{"formula": "AuPd", "sg": "#59", "case": "lattice fixed to that of AuCu", "xc": "PBEsol+DMFT", "maximum long-time d-shell magnetic moment in the paramagnetic phase [μB]": 0.048, "instantaneous d-shell moment (maximum over sites) [μB]": 0.650, "mass enhancement m*/m": 1.070}
{"formula": "YNbGe", "sg": "#129", "xc": "PET-MAD-S 1.6 (machine-learned potential)", "remark": "doubtful: the cell is unstable against strain in DFT", "second-order elastic constant C44 [GPa]": 56.32, "VRH Poisson's ratio": 0.330}
{"formula": "CsCl-type PdAl", "case": "biaxial ε∥ = +2.4%, (001) plane", "xc": "HISS", "computed band gap Eg [eV]": 0.00}
{"formula": "AlGa3PAsSb2", "sg": "#6", "xc": "SevenNet-0 (machine-learned potential)", "Hill shear modulus [GPa]": 19.34, "aggregate Young's modulus Y (VRH) [GPa]": 51.46, "highest Gamma-point phonon wavenumber of the calculated cell [cm^-1]": 355.1, "excess enthalpy over a mechanical mixture of Amm2 Ga4PAsSb2 and Amm2 Al4PAsSb2 [meV per atom]": -4.526, "VRH Poisson's ratio": 0.330, "HV (empirical estimate) [GPa]": 2.920}
{"formula": "TiSnTe4", "sg": "#156", "case": "biaxial ε∥ = +0.75%, (0001) plane", "xc": "r2SCAN+rVV10", "softest optical mode frequency at q = 0 (negative if unstable) [cm^-1]": 17.38}
{"formula": "La2PdZn", "sg": "#38", "xc": "DFT-r2SCAN", "volumetric mass density [g/cm^3]": 7.002, "average nearest-neighbor distance ⟨dNN⟩ [Å]": 2.969, "unit-cell parameter a [Å]": 4.629, "unit cell dimension b [Å]": 4.019, "c [Å]": 11.46, "avg. NN distance at the Zn site (9 neighbors) [Å]": 3.093}
{"formula": "PdNiIn3", "sg": "#156", "xc": "DFT-r2SCAN", "electronic DOS in a window of about ±0.2 eV centered on the Fermi energy [states/eV per atom]": 0.297, "ħω_p (directional average) [eV]": 5.399, "in-plane Drude plasma frequency [eV]": 5.797, "Drude plasma frequency for light polarized along c [eV]": 4.500, "product of resistivity and electron mean free path, averaged over directions [10⁻¹⁶ Ω m²]": 15.07, "basal-plane ρλ [10⁻¹⁶ Ω m²]": 13.35}
{"formula": "ZrSnS4", "sg": "#10", "xc": "DFT-r2SCAN", "remark": "doubtful: the gap is so narrow that the bands may be inverted", "hole conductivity effective mass (directional harmonic mean) [m₀]": 0.651}
{"formula": "Cs2AgSb", "sg": "#63", "xc": "DFT-HSE06", "ΔEf [eV atom⁻¹]": -0.46}
{"formula": "MnFe2Pt3", "sg": "#123", "xc": "HSE03", "remark": "not the ground state", "electronic DOS in a window of about ±0.2 eV centered on the Fermi energy [states/eV per atom]": 0.351, "DOS spin polarization near EF [%]": -41.27, "largest local magnetic moment (spin contribution) [μB]": 4.374}
{"formula": "Ca2PtGaO6", "sg": "#148", "case": "8 GPa", "xc": "DFT-r2SCAN", "electronic DOS in a window of about ±0.2 eV centered on the Fermi energy [states/eV per atom]": 0.500}
{"formula": "Fr2CaZnI6", "sg": "#164", "xc": "AM05", "orientationally averaged electronic relative permittivity εr,∞": 3.828, "direction-averaged n(0)": 1.956, "extraordinary minus ordinary refractive index": 0.024}
{"formula": "Sn4Se7S", "sg": "Cm", "xc": "r2SCAN+rVV10", "volumetric mass density [g/cm^3]": 5.650, "average nearest-neighbor distance ⟨dNN⟩ [Å]": 2.682, "unit-cell parameter a [Å]": 25.71, "unit cell dimension b [Å]": 3.806, "c [Å]": 6.587, "β angle of the conventional unit cell [°]": 104.8}
{"formula": "GaY2BP4", "sg": "#6", "xc": "DFT-PBEsol", "ΔEf [eV atom⁻¹]": -0.66}
{"formula": "Cd2Zn3S2Se3", "sg": "#160", "case": "biaxial ε∥ = -2%, (11-20) plane", "xc": "DFT-HSE06", "softest optical mode frequency at q = 0 (negative if unstable) [cm^-1]": 29.47}
{"formula": "YCo2Ni2Sn", "sg": "#65", "xc": "r2SCAN+rVV10", "total magnetic moment per atom [μB/atom]": 0.69}
{"formula": "YNiC2", "sg": "Amm2", "xc": "DFT-PBEsol", "electronic DOS in a window of about ±0.2 eV centered on the Fermi energy [states/eV per atom]": 0.321, "⟨vF⟩ [10⁵ m/s]": 3.505, "Hill shear modulus [GPa]": 104.8, "aggregate Young's modulus Y (VRH) [GPa]": 260.9, "VRH Poisson's ratio": 0.244, "isotropic aggregate VP [km/s]": 7.170}
{"formula": "SrSnF6", "sg": "#148", "xc": "SOGGA11", "remark": "doubtful", "computed band gap Eg [eV]": 5.33}
{"formula": "Zr8CuRuRh2", "sg": "I4/mmm", "xc": "DFT-r2SCAN", "softest optical mode frequency at q = 0 (negative if unstable) [cm^-1]": 68.47}
{"formula": "RbNa2P", "sg": "#225", "xc": "DFT-HSE06", "ΔEf [eV atom⁻¹]": -0.25}
{"formula": "Ag2CuSn", "sg": "Imm2", "xc": "PET-OMat-S (machine-learned potential)", "bulk modulus B0 [GPa]": 81}
{"formula": "Fe3InAl2", "sg": "P4/mmm", "xc": "DFT-r2SCAN", "remark": "doubtful", "bulk modulus B0 [GPa]": 128}
{"formula": "LiYCl4", "sg": "#12", "case": "uniaxially strained by +2% along [010], zero transverse strain", "xc": "HSE06+D3", "remark": "without LO-TO splitting", "maximum zone-center phonon frequency (no LO-TO splitting) [cm^-1]": 306}
{"formula": "FeIr3", "sg": "#123", "case": "(110) biaxial strain, ε∥ = +3.6%, ε⊥ = 0", "xc": "DFT (LDA)", "electronic DOS in a window of about ±0.4 eV centered on the Fermi energy [states/eV per atom]": 1.163, "largest local magnetic moment (spin contribution) [μB]": 2.615}
{"formula": "Sr2Cu2GeSi", "sg": "#99", "xc": "revTPSS", "remark": "doubtful: it includes the strain energy of another functional's geometry", "ΔEf [eV atom⁻¹]": -0.37}
{"formula": "BaAl3Si", "sg": "I4mm", "xc": "DFT-HSE06", "bulk modulus B0 [GPa]": 59}
{"formula": "Sc2Au2SnGe", "sg": "#115", "xc": "DFT-PBEsol", "highest Gamma-point phonon wavenumber of the calculated cell [cm^-1]": 257.7, "excess enthalpy over a mechanical mixture of F-43m ScAuSn and F-43m ScAuGe [meV per atom]": 13.25}
{"formula": "LuNa2GaS4", "sg": "#82", "xc": "DFT-PBEsol", "remark": "doubtful", "hole conductivity effective mass (directional harmonic mean) [m₀]": 3.179}
{"formula": "Sc2GaAlN4", "sg": "#12", "case": "4 GPa", "xc": "PBEsol on HSE06 bands + spin-orbit coupling", "direction-averaged μe at 300 K [cm²/Vs]": 376.6, "p-type carrier mobility at 300 K (orientational average) [cm²/Vs]": 191.7}
{"formula": "AgTlTe", "sg": "#187", "xc": "DFT-r2SCAN", "cell volume per atom [Å³/atom]": 31.0, "expt.": "AgTlTe (Pnma): volume 27.44 Å³/atom (diffraction)"}
{"formula": "Zr5Ru", "sg": "#65", "xc": "DFT-r2SCAN", "volumetric mass density [g/cm^3]": 7.241, "average nearest-neighbor distance ⟨dNN⟩ [Å]": 2.877, "unit-cell parameter a [Å]": 5.002, "unit cell dimension b [Å]": 15.30, "c [Å]": 3.340, "first-shell ⟨d⟩ at the Zr site [Å]": 3.256}
{"formula": "Ba2ZnF6", "sg": "#164", "xc": "r2SCAN+D3(BJ)-ATM", "static dielectric constant": 12.7}